ZnSiF6 (R-3) by r²SCAN → ΔH_f -3.11 eV/atom
LiPt5Cu3 (Pmmm) by r²SCAN → V/N 13.7 Å3/atom
SrZn3Te4 (I-42m) by r²SCAN → magnetic moment 0.00 Bohr magnetons per atom
Ti3MnO8 (P2/m, #10) by r²SCAN+U → shear modulus G 68 GPa, E 183 GPa
TaZnMgLaO6(100) surface (P4_2/n, #86) by r²SCAN → surface energy γ 1.40 J/m2
ReMo2Ti2ScCu12Cs6Te8Se12S4 (C2, #5) by r²SCAN → bulk modulus 19 GPa
ordered Ge0.125Si0.875C (P3m1, #156) by r²SCAN → ρ_calc 3.60 g cm⁻³, energy above the lowest-energy combination of other phases 56 meV/atom, cohesive energy 6.29 eV/atom
Ni2La2Se (R-3m, #166) by r²SCAN → bulk modulus 78 GPa
LiH2AsO4 (C2/c) by r²SCAN+D4 → V/N 8.3 Å3/atom; vs experimental value: LiH2AsO4 (Pna21): volume = 11.31 Å³/atom (diffraction)
Mo5Cu4O17(100) surface (P-1, #2) by r²SCAN → surface energy γ 0.36 J/m2
NiCo7 (Fm-3m, #225) by r²SCAN → magnetic moment 1.71 Bohr magnetons per atom
potassium metastannate (Pnma, #62) by r²SCAN+rVV10 → ρ_calc 3.96 g cm⁻³, energy above the lowest-energy combination of other phases 14 meV/atom, cohesive energy 4.14 eV/atom; vs experimental value: density = 3.83 g/cm³ (X-ray density, X-ray diffraction)